When TaCoB (P-62m, no. 189) (nonmagnetic calculation) is calculated with PBE, the volume is 11 Å³ per atom.
When K2MnO3 (I2_12_12_1, no. 24) is calculated with r²SCAN+U, the volume is 15 Å³ per atom.
When Ba2CoMoO6 (I4/mmm) is calculated with r2SCAN, the volume is 13 Å³ per atom. In experiments on Ba2CoMoO6 (Fm-3m), the volume is 13.22 Å³/atom (diffraction).
We ran PBE on Hf2PdCu (Amm2, no. 38) and found that its volume is 18 Å³ per atom.
We ran HSE06 on CaBeVN3 (P2_1, no. 4) and found that its volume is 11 Å³ per atom.
We ran r²SCAN+rVV10 on RbAgAl2S4 (I-4, no. 82) and found that its volume is 23 Å³ per atom.
When Pr2Ti2O5S2 (I4/mmm, no. 139) is calculated with r2SCAN, the volume is 16 Å³ per atom.
We ran r2SCAN on Lu3ScO6 (R3, no. 146) and found that its volume is 13 Å³ per atom.
We ran r2SCAN on NaFe3N (P4mm, no. 99) and found that its volume is 12 Å³ per atom.
When Rb2NaLuF6 (P2_1/c, no. 14) is calculated with HSE06, the volume is 18 Å³ per atom.
When YB2C2 (P4/mbm, no. 127) is calculated with PBE, the volume is 10 Å³ per atom.
When ThPdSn (R3m, no. 160) is calculated with r2SCAN, the volume is 25 Å³ per atom.
When Hg2GeSe4 (I-4, no. 82) is calculated with HSEsol, the volume is 26 Å³ per atom. Measurements on it find a volume of 25.87 Å³/atom (150 K, diffraction).
We ran r2SCAN on Sc2FeRu5B2 (P4/mbm, no. 127) and found that its volume is 13 Å³ per atom.
When ScAsO3 (R3c, no. 161) is calculated with r²SCAN+D4, the volume is 12 Å³ per atom.
We ran r2SCAN on RbGaO2 (Cmce, no. 64) and found that its volume is 17 Å³ per atom.
We ran r²SCAN+rVV10 on Pb2SeF2 (P-3m1, no. 164) and found that its volume is 22 Å³ per atom.
When SnP4F2 (Pm, no. 6) is calculated with optB86b-vdW, the volume is 19 Å³ per atom.
When TaIr7 (P4/mmm, no. 123) is calculated with r2SCAN, the volume is 15 Å³ per atom.
When La2SiB7 (Pmc2_1, no. 26) is calculated with r2SCAN, the volume is 12 Å³ per atom.
We ran PBE on Ta4MoOs3 (Im-3m, no. 229) and found that its volume is 16 Å³ per atom.
When LaSe2 (P2_1/c, no. 14) is calculated with HSE06+D3, the volume is 25 Å³ per atom.
When Tm2Ru3Al (P6_3/mmc, no. 194) is calculated with r2SCAN, the volume is 17 Å³ per atom.
When NaBaFeH7 (P-42_1m, no. 113) (nonmagnetic calculation) is calculated with r2SCAN, the volume is 11 Å³ per atom.